Simulation summary

When YCoGa5 [P4/mmm] is calculated with BEEF-vdW, the mean density of states in a window of roughly ±0.2 eV centred on EF is 0.310 states/eV per atom.

We ran DFT-LDA on Hf2S5SnTe [P3m1, no. 156] and found that its mean density of states in a window of roughly ±0.2 eV centred on EF is 0.333 states/eV per atom.

When C2NiSc [P4/nmm, no. 129] is calculated with HSE, the mean density of states in a window of roughly ±0.2 eV centred on EF is 0.285 states/eV per atom.

When B4Ni [R-3m, no. 166] is calculated with r²SCAN, the mean density of states in a window of roughly ±0.2 eV centred on EF is 0.159 states/eV per atom.

When CuGaPd2 [P4/mmm, no. 123] (biaxially strained by +1.6% in the (001) plane, cell otherwise fixed) is calculated with HSE, the mean density of states in a window of roughly ±0.2 eV centred on EF is 0.153 states/eV per atom, the ⟨vF⟩ is 7.476 10⁵ m/s, the elastic strain energy is 7.369 meV per atom and the average in-plane stress (tensile positive) is 5.067 GPa.

We ran optB88-vdW on FeSn4 [P4/mcc, no. 124] (biaxially strained by +1.5% in the (001) plane) and found that its mean density of states in a window of roughly ±0.2 eV centred on EF is 0.433 states/eV per atom.

We ran HSE12s on BNi6Sc2 [Fm-3m, no. 225] (+2.4% [110] uniaxial strain, lateral dimensions fixed) and found that its mean density of states in a window of roughly ±0.2 eV centred on EF is 0.523 states/eV per atom, its elastic strain energy is 1.074 meV per atom and its axial stress under uniaxial loading (tensile positive) is 2.725 GPa.

In experiments on Fe0.5Cu0.5 (alloy, Fm-3m), the ordered moment is 2.35 μB (for Fe, low-temperature saturation magnetization). When FeCu [P4/mmm] is calculated with HSE03, the mean density of states in a window of roughly ±0.2 eV centred on EF is 0.333 states/eV per atom, the spin polarization near the Fermi level is -35.78 % and the max. atomic spin moment ms is 3.063 μB.

When Co4CuNb2W [Pmmm, no. 47] is calculated with GGA-PBEsol, the mean density of states in a window of roughly ±0.2 eV centred on EF is 0.856 states/eV per atom.

We ran SCAN on TiWMn [I4mm] (-1% biaxial strain in the (110) plane) and found that its mean density of states in a window of roughly ±0.2 eV centred on EF is 0.426 states/eV per atom and its ⟨vF⟩ is 5.507 10⁵ m/s.

When Li (lithium) [Im-3m, no. 229] is calculated with HSE03, the mean density of states in a window of roughly ±0.2 eV centred on EF is 0.422 states/eV per atom and the ⟨vF⟩ is 9.593 10⁵ m/s.

We ran GGA-PBEsol on B4InP4Sb [R3m, no. 160] and found that its mean density of states in a window of roughly ±0.2 eV centred on EF is 0.159 states/eV per atom.

We ran HSE on RuPt4NiSi4 [Amm2] (on the lattice of RuPt4NiGe4) and found that its mean density of states in a window of roughly ±0.2 eV centred on EF is 0.338 states/eV per atom.

When C40 tantalum disilicide [P6_422, no. 181] (biaxially strained by +1.5% in the (0001) plane, cell otherwise fixed) is calculated with r²SCAN, the mean density of states in a window of roughly ±0.2 eV centred on EF is 0.322 states/eV per atom, the elastic strain energy is 8.943 meV per atom and the average in-plane stress (tensile positive) is 6.417 GPa.

We ran HISS on HfNbSnTi [P4mm, no. 99] and found that its mean density of states in a window of roughly ±0.2 eV centred on EF is 0.421 states/eV per atom and its ⟨vF⟩ is 5.398 10⁵ m/s.

When CoCuAuNi2 [P4mm] (+1.6% biaxial strain in the (001) plane, other dimensions held) is calculated with GGA-PBEsol, the mean density of states in a window of roughly ±0.2 eV centred on EF is 1.024 states/eV per atom, the spin polarization near the Fermi level is -57.57 %, the max. atomic spin moment ms is 1.829 μB, the elastic strain energy is 7.983 meV per atom and the average in-plane stress (tensile positive) is 6.272 GPa.